Calculated properties

ZnO2 (Pa-3), +1% biaxial strain in the (110) plane, other dimensions held / GW (G0W0@HSE06) (remark: doubtful: the k-points may have missed a band edge, or a crossing of bands) / computed VBM–CBM gap: 5.5 eV; vs experiment: ZnO2 (Pa-3): band gap = 4.6 eV (nanostructure, optical absorption)
inverse Heusler Fe2CoSi / DFT (PBEsol) / V/N: 11 A^3/atom
BiSbSTeSe (Cm) / HSE06+D3(BJ) / electron effective mass: 0.16 m_0
Cr2Rh (Fd-3m) / DFT-LDA / wavenumber of the lowest-lying optical phonon at the Brillouin zone centre (negative if imaginary): 162.6 1/cm
ordered Mg0.4Cd0.4Zn0.2Te (R3m), +1.12% shear deformation between [0001] and [1-100] / HSE12 / computed VBM–CBM gap: 2.3 eV
ordered CdS0.4Se0.4Te0.2 (R3m) / DFT (PBEsol) / wavenumber of the lowest-lying optical phonon at the Brillouin zone centre (negative if imaginary): 21.78 1/cm / isotropic average of the lattice thermal conductivity tensor at 300 K: 3.590 W/m·K / lattice thermal conductivity perpendicular to the c axis at 300 K: 4.118 W/m·K / mean κ_lat of the monoisotopic crystal at T = 300 K: 3.646 W/m·K
In4BiSb2Se (I-42m) / HSE06 hybrid DFT / DOS within ~0.2 eV of EF: 0.231 states/eV per atom
Rb3KS2 (P-4m2) / DFT (PBEsol) / directional harmonic mean hole mass ⟨1/mh*⟩⁻¹: 2.487 m_0 / G_Hill: 8.22 GPa / Young's modulus (Voigt–Reuss–Hill average): 21.42 GPa / C11: 28.69 GPa / C12: 14.73 GPa
V5Ni (Cmmm), external pressure of 4.5 GPa / HISS / V/N: 12 A^3/atom
MgLaCu2Ge2 (P-3m1) / DFT (PBEsol) / C33: 135.3 GPa / C44: 52.57 GPa / ħω_p (directional average): 4.429 eV / ab-plane unscreened plasma frequency: 4.345 eV / bare c-axis plasma frequency ωp,c: 4.594 eV / orientation-averaged ρλ product: 15.55 10⁻¹⁶ Ω m²
PoSe2 (C2/m) / r²SCAN+D3(BJ) / density ρ: 6.922 g/cm³ / mean nearest-neighbour distance: 2.584 Å / Po–neighbour distance averaged over the 2 closest atoms: 2.906 Å
ordered Ta2Ga0.5In0.5C (P-6m2) / DFT (PBEsol) / intrinsic resistivity at 300 K: 21 μΩ cm
HgZn7Te8 (P3m1) / Stillinger-Weber (force field) / C44: 17.01 GPa / Hill-averaged Poisson ratio: 0.331 / vL (polycrystal): 3.543 km s⁻¹ / shear sound speed (polycrystalline): 1.782 km s⁻¹ / Debye temperature (elastic): 193.7 K
Na3AgAu2F6 (C2/m) / DFT (PBEsol) / E_form: -1.7 eV per atom
Sr3S2Se (P-3m1) / r2SCAN meta-GGA (remark: without LO-TO splitting) / highest optical phonon frequency at Γ: 259 1/cm
CsInO2 (R-3m) / r2SCAN meta-GGA (remark: doubtful: two programs disagree under PBEsol) / directional harmonic mean hole mass ⟨1/mh*⟩⁻¹: 0.985 m_0
Ta3WCN3 (Pm) / DFT (PBEsol) (remark: without LO-TO splitting) / highest optical phonon frequency at Γ: 716 1/cm
In3TiAl2Sb6 (Pmm2) / DFT-LDA / magnetic moment: 0.1 μ_B/atom
Ta2NiIrPt2Zn2 (C222), +1.6% biaxial strain in the (001) plane / CHGNet 0.3.0 (machine-learned potential) / wavenumber of the lowest-lying optical phonon at the Brillouin zone centre (negative if imaginary): -41.18 1/cm
Al2AsBi (R3m) / r2SCAN meta-GGA / E_form: -0.2 eV per atom
V8Pd (I4/mmm), external pressure of 4.5 GPa / MEAM (force field) / wavenumber of the lowest-lying optical phonon at the Brillouin zone centre (negative if imaginary): 134.2 1/cm
Cu2ZnGeTe4 (I-42m) / MACE-MPA-0 (machine-learned potential) / V/N: 28 A^3/atom
Cs2LiAgThO4 (Cm), lattice fixed to that of Rb2LiAgThO4 / HSE06 hybrid DFT / computed VBM–CBM gap: 3.9 eV
CsKRbBiF6 (R3) / r²SCAN+D3(BJ)-ATM (remark: doubtful) / directional harmonic mean hole mass ⟨1/mh*⟩⁻¹: 3.162 m_0
layered hexagonal MgMoN2, uniaxial strain ε = -1% along [0001] / r²SCAN+SOC / V/N: 10 A^3/atom; vs experiment: unstrained MgMoN2 (P63/mmc): volume = 9.68 Å³/atom (298 K, diffraction)
KInS2 (I-4m2) / DFT-LDA / E_form: -1.1 eV per atom
K2RbPS4 (I-42m) / r²SCAN+SOC / computed smallest direct gap: 3.021 eV
NaH4WNS4 (I-4) / rVV10 / wavenumber of the lowest-lying optical phonon at the Brillouin zone centre (negative if imaginary): -72.10 1/cm
CrB-type VB (Cmcm) / HSE06 hybrid DFT / DOS within ~0.2 eV of EF: 0.222 states/eV per atom / average vF: 4.708 10⁵ m/s
Cu2HfAs2 (P-3m1) / SG4 / computed VBM–CBM gap: 0.0 eV
ScPb2NbO6 (Amm2) / PET-OMAD-S (machine-learned potential) (remark: without LO-TO splitting) / highest optical phonon frequency at Γ: 710 1/cm
AgAu3Br3I (Cm) / mBEEF (remark: doubtful) / electron effective mass: 0.81 m_0